- CsAlH2 (No. 63), (100) face, film thickness 14.8 Å: DFT (LDA) (remark: doubtful: it includes the strain energy of another functional's geometry) surface formation energy 0.37 J/m²
- SnZnO2 (No. 2), neutral native tin interstitial, 32-atom simulation cell, with respect to the elemental phases: DFT-PBEsol energy of formation 1.98 eV
- TiMnTe4 (No. 164), substitutional tin on the titanium site, 1/4 substitution: TASK electronic DOS in a window of about ±0.4 eV centered on the Fermi energy 0.399 states/eV per atom, near-E_F spin polarization 36.43 %, largest local magnetic moment (spin contribution) 3.953 Bohr magnetons
- CaPtAs (No. 187): rMS-RPBEl (remark: doubtful) electronic DOS in a window of about ±0.4 eV centered on the Fermi energy 0.411 states/eV per atom
- bismuth indate (BiInO3) (No. 161): DFT-PBEsol V/N 14.3 Å^3/atom [experiment: BiInO3 (Pna21): volume 13.99 Å³/atom (diffraction)]
- Sr2PdAg (No. 225), (110) face, film thickness 7.9 Å: DFT-PBEsol electronic DOS in a window of about ±0.2 eV centered on the Fermi energy 0.481 states/eV per atom
- L12 TaCo3 (No. 221), substitutional gold on the tantalum site, 1/8 substitution: r²SCAN+rVV10 electronic DOS in a window of about ±0.4 eV centered on the Fermi energy 0.731 states/eV per atom, near-E_F spin polarization -81.14 %, total magnetization of the cell 18.11 Bohr magnetons, largest local magnetic moment (spin contribution) 1.164 Bohr magnetons
- BaTiNiAs2 (I-4m2), (100) surface, 12.0 Å film: vdW-DF-cx vacuum work function 3.46 eV
- Li2NiIn (F-43m), (110) surface, 10.8 Å film: DFT-r2SCAN vacuum work function 3.82 eV
- Ni2Mo3O8 (No. 186), substitutional gold on the nickel site (6-fold site), 1/4 substitution: DFT-r2SCAN (remark: doubtful: the cells may differ in a second way, such as a distortion that only some of them made, so their differences needn't come from the stated change) a-axis length 5.723 Å, cell length c 10.57 Å, mean dopant–neighbour distance over the 6 closest atoms 2.379 Å, relative variation of the volume per atom 6.562 %
- Al4Zr2C5 (No. 166), substitutional nitrogen on the carbon site (next to 5 Al), 1/15 substitution: AM05 electronic DOS in a window of about ±0.4 eV centered on the Fermi energy 0.115 states/eV per atom
- Zr6RuBi2 (P31m), Hf substituting for Zr (14-fold site), 1 in 18: r²SCAN+SOC electronic DOS in a window of about ±0.4 eV centered on the Fermi energy 0.849 states/eV per atom
- Zr2MoSi2 (No. 127), neutral molybdenum vacancy defect, cell size N_atoms = 30: DFT-HSE06 electronic DOS in a window of about ±0.4 eV centered on the Fermi energy 0.316 states/eV per atom
- Ti3NbFe2 (No. 123), (110) face, film thickness 4.1 Å: DFT-r2SCAN nearest-neighbor distance averaged over all atoms 2.382 Å, slab thickness between the outermost nuclei 2.127 Å, shortest interatomic distance d_min 2.296 Å
- V4Fe4Ir5 (No. 87), (100) face, film thickness 4.7 Å: PBEsol+DMFT largest lasting magnetic moment of any d shell in the paramagnetic regime 2.401 Bohr magnetons, largest instantaneous d-shell magnetic moment 2.685 Bohr magnetons
- Cu5AlP (P4/mmm), neutral Cu vacancy (12-fold site), 28-atom cell: DFT (LDA) electronic DOS in a window of about ±0.4 eV centered on the Fermi energy 0.330 states/eV per atom